Simulation summary

non-SCC DFTB (tight binding) predicts that 4H-silicon carbide (No. 186) ((0001) biaxial strain, ε = +0.75%) (remark: without LO-TO splitting) has a highest Γ-point phonon frequency of 787 cm-1. Experiment gives unstrained SiC (3C (zinc blende), F-43m) a highest zone-centre phonon of 797.5 cm⁻¹ (292 K, FTIR reflectance).
DFT (r2SCAN) gives L12 MnNi$_{3}$ (No. 221) a mean atomic volume of 11 Å³/atom. In experiments on MnNi3 (Pm-3m), the volume is 11.60 Å³/atom (diffraction).
MACE-MPA-0 (machine-learned potential) predicts that Al$_{2}$GaSb$_{3}$ (No. 9) has a mean atomic volume of 30 Å³/atom.
SevenNet-0 (machine-learned potential) predicts that InGaScAlSe6 (R3) has a softest optical mode frequency at q = 0 (negative if unstable) of 30.43 cm-1.
DFT (r2SCAN) predicts that ZrSiO4 (I41/amd) (-4.5% uniaxial strain along [110]) has a strain energy per atom of 11.09 meV atom⁻¹ and a uniaxial stress σ (positive in tension) of -7.082 GPa.
DFT (PBEsol) predicts that CoPt2RuSi4 (Pm) has a magnetic moment per atom of 0.0 μB per atom.
HSEsol gives an isolated sheet of In$_{2}$TeSe (+1.5% in-plane biaxial strain) a calculated direct band gap of 1.758 eV.
PET-MAD-S 1.6 (machine-learned potential) gives AlYN$_{2}$ (No. 115) a softest optical mode frequency at q = 0 (negative if unstable) of 259.6 cm-1.